With r²SCAN, we obtain for ordered ZnS₀.₇₅Te₀.₂₅ (Amm2) a volume per atom of 21.7 Å3/atom.
Calculations on CaAs₂O₆ (P3̄1m) with r2SCAN-L yield a volume per atom of 11.6 Å3/atom.
Calculations on Na₂Hf₂O₅ (C2/m) with r²SCAN yield a volume per atom of 16.4 Å3/atom.
With PET-OMAD-S (machine-learned potential), we obtain for ordered Y₃Al₀.₅Ga₀.₅Se₂ (C2/m) a volume per atom of 23.9 Å3/atom.
With r2SCAN+D3(BJ), we obtain for B₆SbP₅ (P31m) a volume per atom of 12.4 Å3/atom.
Calculations on ZrTa₂VSi₂ (Cm) with MACE-MPA-0 (machine-learned potential) yield a volume per atom of 16.3 Å3/atom.
With HSE06, we obtain for ordered Sr₀.₅Ca₀.₅RuP (Imma) a volume per atom of 22.9 Å3/atom.
With PET-MAD-S 1.6 (machine-learned potential), we obtain for Sr₂TlGa₃P₄ (Cm) a volume per atom of 23.7 Å3/atom.
Calculations on BaMgCu₂P₂ (P3̄m1) (-1% biaxial strain in the (11-20) plane) with BEEF-vdW yield a volume per atom of 18.9 Å3/atom.
Calculations on Nb₂MoIn₉ (Fmmm) with PBEsol yield a volume per atom of 20.1 Å3/atom.
With MACE-MPA-0 (machine-learned potential), we obtain for Mg₃GeO (Pm3̄m) a volume per atom of 15.6 Å3/atom.
Calculations on Au2Sb (Fm-3m) with r2SCAN+D3(BJ)-ATM yield a volume per atom of 22.8 Å3/atom.
With PET-MAD-S 1.6 (machine-learned potential), we obtain for pyrochlore indium germanate a volume per atom of 10.5 Å3/atom. Experiment gives In2Ge2O7 (C2/m) a volume of 12.73 Å³/atom (300 K, diffraction).
With r²SCAN, we obtain for cuprite cuprous oxide a volume per atom of 12.9 Å3/atom. When Cu2O (Pn-3m) is measured, the volume is 12.96 Å³/atom (diffraction).
Calculations on BeSiP₂ (I4̄2d) with r²SCAN yield a volume per atom of 16.7 Å3/atom.
With PET-OMat-S (machine-learned potential), we obtain for SrLaAgCu (F4̄3m) a volume per atom of 27.0 Å3/atom.